{"formula": "TiSe₂O₆", "sg": "P2₁/c, monoclinic", "experiment": "volume 13.75 Å³/atom (diffraction)", "xc": "PBE", "volume [Å³/atom]": 15.1}
{"formula": "GeSn₃O₄", "sg": "P4mm, tetragonal", "case": "at 3 GPa", "xc": "MACE-MPA-0 (machine-learned potential)", "volume [Å³/atom]": 17.3}
{"formula": "Mg₃ZnO₄", "sg": "Pm3̄m, cubic", "case": "-4.5% uniaxial strain along [111]", "xc": "rigid-ion Morse (force field)", "volume [Å³/atom]": 9.2}
{"formula": "ZrHfSiN", "sg": "R3m", "xc": "PBEsol", "volume [Å³/atom]": 15.0}
{"formula": "defect chalcopyrite HgGa2S4", "sg": "I-4", "experiment": "volume 22.21 Å³/atom (diffraction)", "xc": "PBEsol", "volume [Å³/atom]": 22.5}
{"formula": "In2O3", "sg": "Pnma", "experiment": "In2O3 (R-3c): volume 12.61 Å³/atom (diffraction)", "xc": "MACE-MPA-0 (machine-learned potential)", "volume [Å³/atom]": 12.4}
{"formula": "InGaSc₂N₄", "sg": "R3m, rhombohedral", "case": "-1.5% biaxial strain in the (0001) plane", "xc": "CHGNet 0.3.0 (machine-learned potential)", "volume [Å³/atom]": 14.0}
{"formula": "HfZrF8", "sg": "P2", "xc": "PBE+D3(BJ)", "volume [Å³/atom]": 12.4}
{"formula": "WPO₅", "sg": "P4/nmm, tetragonal", "experiment": "WPO5 (Pna21): volume 13.67 Å³/atom (diffraction)", "xc": "MACE-MPA-0 (machine-learned potential)", "volume [Å³/atom]": 12.1}
{"formula": "Pb₂SSe", "sg": "P3m1, trigonal", "xc": "PET-MAD-S 1.6 (machine-learned potential)", "volume [Å³/atom]": 34.5}
{"formula": "NbS₂Cl₂", "sg": "C2/m, monoclinic", "experiment": "volume 21.90 Å³/atom (diffraction)", "xc": "MACE-MPA-0+D3(BJ) (machine-learned potential)", "volume [Å³/atom]": 21.7}
{"formula": "Ge₄WSnO₈", "sg": "P2/m, monoclinic", "xc": "PBEsol", "volume [Å³/atom]": 13.6}
{"formula": "V₂Sn₃S₈Se₂", "sg": "P3m1, trigonal", "case": "+3% biaxial strain in the (0001) plane", "xc": "PBE+D3(BJ)", "volume [Å³/atom]": 21.3}
{"formula": "SnHfGe₂", "sg": "R3m, rhombohedral", "xc": "PBEsol", "volume [Å³/atom]": 28.2}
{"formula": "Cu3Au-type PtNi₃", "xc": "vdW-DF-cx", "volume [Å³/atom]": 11.8}
{"formula": "zinc-blende AlN", "case": "-1% biaxial strain in the (111) plane", "experiment": "unstrained AlN (P63mc): volume 10.43 Å³/atom (diffraction)", "xc": "MACE-MPA-0+D3(BJ) (machine-learned potential)", "volume [Å³/atom]": 10.3}